We ran HSE06+D3 on C16H28N2O2Zn [C2] and found that its cell volume per atom is 9 Å³/atom. Measurements on C16H28N2O2Zn (C2) find a volume of 8.84 Å³/atom (110 K, diffraction).
When PuCo3 [R-3m] (biaxially strained by +1% in the (0001) plane) is calculated with GGA-PBEsol (remark: doubtful), the magnetic moment per atom is 0.4 μB/atom.
When hexagonal gallium monosulfide ([11-20] axis strained uniaxially by +0.75%) is calculated with HSE06+D3, the cell volume per atom is 22 Å³/atom. In the lab, unstrained GaS (P63/mmc) shows a volume of 21.57 Å³/atom (diffraction).
When RhBi2 [C2/m] is calculated with TM, the N(E) within ~0.2 eV of E_F is 0.564 states/eV per atom.